Computed values

PBE+D2 gives S substituting for N (site 1 of 2) in BN (P-6m2) (1 in 18) (remark: doubtful: the cell's symmetry or starting geometry may have kept it from a lower structure) a max. atomic spin moment m_s of 0.046 Bohr magnetons.
PBEsol predicts that the (110) face of blue gold (AuIn2) (4.6 Å film) has a surface formation energy of 0.71 J/m².
rev-vdW-DF2 predicts that tantalum tin sulfide (TaSnS4) (P2/m) has a volume per atom of 22.2 Å³/atom.
PBE0@PBE gives the (001) face of MgGeO2 (Pnma) (5.0 Å film) a computed band gap E_g of 4.75 eV.
PBE predicts that tantalum tungsten nitride (TaWN2) (P-6m2) has a D(E) averaged from about 0.2 eV below to about 0.2 eV above E_F of 0.400 states/eV per atom and a Fermi-surface average of v_F of 5.780 10⁵ m/s.
MACE-MPA-0 (machine-learned potential) gives the (100) face of marcasite-type FeSe2 (11.8 Å film) a surface formation energy of 1.16 J/m².
r²SCAN gives neutral antisite tantalum on the aluminum sublattice (Ta_Al) (site 2 of 6) in intermetallic TiTa2NbAl12 (Pmmm) (32-atom cell, from the pure elements) an energy of formation of 1.02 eV.
PBE+D3(BJ) predicts that ordered InSe0.5S0.5 (P-3m1) has a lowest zone-center optical phonon frequency (negative if imaginary) of 20.66 cm⁻¹.
PET-MAD-S 1.6 (machine-learned potential) predicts that In3AlGaP5 (Cm) has a volume per atom of 23.4 Å³/atom.
LDA predicts that Pd substituting for Hf in anatase HfO2 (I41/amd) (under -0.5% of biaxial strain in the (001) plane, 1 in 10) (remark: doubtful: it includes the strain energy of another functional's geometry) has an energy of substitution of 11.10 eV.
LDA predicts that a neutral selenium interstitial (Se_i) in ordered GaSe0.875S0.125 (P3m1) (48-atom cell, from the pure elements) (remark: doubtful: it includes the strain energy of another functional's geometry) has an energy of formation of 1.56 eV.
LDA gives a substitutional palladium impurity (Pd_Pt) in fcc Pt (1 in 27) (remark: doubtful: it includes the strain energy of another functional's geometry) an energy of substitution of -0.10 eV.
PBE0@PBE predicts that the (010) face of magnesium tin oxide (Mg2SnO4) (Pbam) (9.8 Å film) has a computed min. direct gap of 5.613 eV.
PBE+D3(BJ) gives PdTa2S4Te2 (Cm) a computed band gap E_g of 0.00 eV.
PBEsol predicts that the (001) surface of monoclinic ZrO2 (P21/c) (7.8 Å film) has a valence band maximum below the vacuum level of 7.16 eV.
PBE gives the (10-10) face of ordered Mg0.5Zn0.5Se (P63mc) (3.6 Å film) a surface formation energy of 0.28 J/m².
PBEsol predicts that the (11-20) surface of FeCo2Ni4 (R-3m) (4.9 Å film) has a surface formation energy of 2.75 J/m².
LAK gives tin on the magnesium site (Sn_Mg) in intermetallic MgAl3 (Cmmm) (1 in 8) (remark: doubtful) a D(E) averaged from about 0.4 eV below to about 0.4 eV above E_F of 0.319 states/eV per atom.
vdW-DF-cx predicts that WSSe (P3m1) has a computed largest energy gap near the Fermi level of 0.791 eV and a computed electronic gap between occupied and empty levels of 0.791 eV. In experiments on WSSe (P3m1), the optical gap is 1.89 eV (film, 1 layer, 4 K, reflectance contrast and photoluminescence).
PET-OMat-S (machine-learned potential) gives the (100) face of intermetallic CoCuAl2 (Pmn21) (6.2 Å film) a surface formation energy of 1.40 J/m².
r²SCAN+D3(BJ) predicts that BiTeI (P3m1) has an a of 4.362 angstrom and a c of 7.017 angstrom. When it is measured, a = 4.31, c = 6.83 Å (CdI2 type (C6)).
LDA predicts that aluminum on the tin site (Al_Sn) in molybdenum tin sulfide (MoSn3S8) (R-3m) (1 in 6) has an energy of substitution of -1.54 eV.
MACE-MPA-0 (machine-learned potential) gives the neutral titanium vacancy (V_Ti) in FeB-type TiSi (Pnma) (32-atom cell, Ti-rich) an energy of formation of 3.01 eV.
r²SCAN+rVV10 gives a 2D slab of ordered In0.5Ga0.5Se a computed largest energy gap near the Fermi level of 1.944 eV and a computed electronic gap between occupied and empty levels of 1.944 eV.
PBEsol predicts that iron on the gallium site (Fe_Ga) (next to 3 P and 1 Sb) in ordered GaP0.4As0.4Sb0.2 (Cm) (1 in 15) (remark: doubtful: the moment doesn't fit the electron count, so bands are partly filled on this k-mesh) has a computed electronic gap between occupied and empty levels of 0.000 eV.
PBE predicts that the (001) face of perovskite BaZrS3 (Pnma) (14.1 Å film) has a valence band maximum below the vacuum level of 5.70 eV.
LDA gives the neutral carbon vacancy (V_C) in ordered Ta0.5Nb0.5C (R-3m) (28-atom cell) a mean outward displacement of first-shell atoms from the defect site of 0.097 angstrom and a maximum change in position of a host atom of 0.102 angstrom.
PBE+D3(BJ) predicts that the (0001) surface of LiMg2 (P63/mmc) (15.1 Å film) has a surface formation energy of 0.93 J/m².
r²SCAN gives the (11-20) surface of CdNiSe2 (R3m) (4.1 Å film) (remark: doubtful: it includes the strain energy of another functional's geometry) a surface formation energy of 0.40 J/m².
PBEsol predicts that the (111) surface of Co (Fm-3m) (8.0 Å film) has a D(E) averaged from about 0.2 eV below to about 0.2 eV above E_F of 0.750 states/eV per atom, a spin polarization P close to the Fermi level of -60.84 % and a max. atomic spin moment m_s of 1.782 Bohr magnetons.
PET-OMAD-S (machine-learned potential) predicts that ordered RuGa0.5Al0.5 (P4/mmm) has a ΔH_f of -0.47 eV/atom.
PET-MAD-S 1.6+D3(BJ) (machine-learned potential) gives ordered HgTe0.25Se0.75 (P-43m) a ΔH_f of -0.23 eV/atom.